crystal, symmetry, system, theory, remark, result, lab value
trigonal BaSr2CoSi2O8, No. 164, -, MACE-MPA-0 (machine-learned potential), -, GH 43.15 GPa; polycrystalline Young's modulus (Hill) 112.9 GPa; elastic stiffness constant C11 151.6 GPa; elastic stiffness constant C12 79.87 GPa; elastic stiffness constant C13 52.16 GPa; elastic stiffness constant C33 214.7 GPa, -
orthorhombic NiCuIn, No. 74, on the lattice of NiAuIn, DFT (r2SCAN), -, magnetic moment per atom 0.00 Bohr magnetons per atom, -
RuPd3, Pm-3m, -, DFT (r2SCAN), -, resistivity ρ at 300 K 8.2 μΩ-cm, -
rhombohedral Sc2PbSb, No. 166, -, r2SCAN+rVV10, -, heat of formation -0.77 eV atom⁻¹, -
Hg2ZnSSe2, P3m1, -, DFT (PBEsol), -, heat of formation -0.34 eV atom⁻¹, -
Be2Sn2P3Sb, C2, on the lattice of Be2Sn2P3As, DFT (r2SCAN), -, calculated bandgap 0.45 eV, -
rhombohedral Pt3Cu2, No. 166, at 8 GPa, HISS, -, average volume per atom 13.5 A^3/atom, -
tetragonal Pb2Si, No. 119, -, hybrid DFT (HSE06), -, lowest zone-centre optic mode frequency (negative when imaginary) 16.93 cm-1, -
rhombohedral BaPdNiAl, No. 160, -, hybrid DFT (HSE06), -, average volume per atom 22.6 A^3/atom, -
cubic CsRbV2N4, No. 216, "+2% uniaxial strain along [110], other dimensions held", DFT (PBEsol), -, lowest zone-centre optic mode frequency (negative when imaginary) 57.07 cm-1, -
Mn3Pb, Pm-3m, -, SevenNet-0 (machine-learned potential), not the ground state, heat of formation 0.42 eV atom⁻¹, -
orthorhombic GaIn2P3, No. 44, -, DFT (PBEsol), -, transverse sound velocity vt of the polycrystalline aggregate 2.854 km/s; Debye temperature from elastic wave velocities 330.4 K, -
Ir2Rh2Cu, Cm, -, hybrid DFT (HSE06), without LO-TO splitting, ω_max(Γ) 231 cm-1, -
AlGaSeS, Pm, -, BLYP+D3(BJ), -, average volume per atom 22.8 A^3/atom, -
orthorhombic IrGe, No. 62, -, DFT (PBEsol), -, Debye temperature from elastic wave velocities 287.8 K, "Debye temperature 158 K (orthorhombic MnP-type, ceramic, calorimetric, low-temperature specific heat fit below 6 K)"
trigonal Ni2Ga2Sn, No. 164, -, HSE03, -, average volume per atom 15.2 A^3/atom, -
bronze-phase TiO2, -, -, DFT (LDA), -, calculated Eg (direct) 2.989 eV, "TiO2 (anatase, I41/amd): smallest direct gap 3.5 eV"
cubic CoGaGe, No. 216, -, DFT (r2SCAN), -, a-axis length 5.586 Å; theoretical density 7.671 g/cm^3; mean nearest-neighbor separation 2.419 Å, -
monoclinic ZnSiAsSb, No. 9, -, DFT (PBEsol), -, heat of formation -0.04 eV atom⁻¹, -
cubic V3Pb, No. 223, on the lattice of V3Pt, hybrid DFT (HSE06), without LO-TO splitting, ω_max(Γ) 317 cm-1, -
Be2HgZnS4, R3m, -, DFT (PBEsol), -, bulk modulus 78 GPa, -
cubic InSnCu4, No. 216, on the lattice of InNbCu4, hybrid DFT (HSE06), -, calculated bandgap 0.00 eV, -
HfNi2Ga, Fm-3m, -, DFT (PBEsol), -, "mean density of states in a window of roughly ±0.2 eV centred on EF 0.699 states/eV per atom; average electron speed at the Fermi level 3.602 10⁵ m/s; intraband plasma frequency ωp (isotropic average) 4.393 eV; product of resistivity and electron mean free path, averaged over directions 9.892 10⁻¹⁶ Ω m²", -
monoclinic Cu2GeS3, Cc, -0.8% uniaxial strain along [001], HLE16, -, calculated Eg (direct) 0.826 eV, unstrained Cu2GeS3 (Cc): band gap 1.59 eV (exciton photoluminescence)